Computed values

According to DFT (r2SCAN), BaAg2Si2 (I4/mmm, tetragonal) (biaxially strained by +2% in the (110) plane, cell otherwise fixed) (remark: without LO-TO splitting) has a highest zone-center phonon of 330 cm⁻¹.
At the PET-MAD-S 1.6 (machine-learned potential) level, LiRhTe2 (R-3m, rhombohedral) shows a volume of 22.6 Å³ per atom.
At the DFT (r2SCAN) level, MgYScPt2 (I-4m2, tetragonal) shows a lowest optical phonon at the zone centre (negative if imaginary) of 65.10 cm⁻¹.
At the hybrid DFT (HSE06) level, Hf2NbAs (P4/mmm, tetragonal) (remark: without LO-TO splitting) shows a highest zone-center phonon of 214 cm⁻¹.
At the r2SCAN+rVV10 level, Rb2MnGeS4 (I-42m, tetragonal) (remark: doubtful) shows a hole mass (harmonic mean over directions) of 5.436 m_e.
At the hybrid DFT (HSE06) level, NiGaAs (F-43m, cubic) shows a theoretical band gap of 0.00 eV.
According to DFT (r2SCAN), SrPb2Br5Cl (Cm, monoclinic) has a density of 4.947 g/cm³, a mean distance to the nearest neighbour of 2.990 Å, a lattice constant a of 17.65 Å, a lattice constant b of 4.586 Å, a lattice constant c of 7.780 Å and a β of the conventional cell of 92.94 °.
According to DFT-PBEsol, ZrTe (P-6m2, hexagonal) (+0.8% biaxial strain parallel to (10-10)) has a volume of 23.5 Å³ per atom. Measurements on unstrained ZrTe (P-6m2) find a volume of 23.68 Å³/atom (diffraction).
According to DFT (LDA), ordered Cd0.25Zn0.75Se0.75Te0.25 (Pmm2, orthorhombic) has a volume of 24.5 Å³ per atom.
At the DFT-PBEsol level, K2Pb2S3 (C2/m) shows a volume of 32.1 Å³ per atom.
According to hybrid DFT (HSE06), orthorhombic ZnSnN2 (Pna2_1, orthorhombic) has a volume of 13.5 Å³ per atom.
According to DFT (LDA), CoPdNi2N (P4/mmm) has a magnetic moment of 0.51 μB per atom.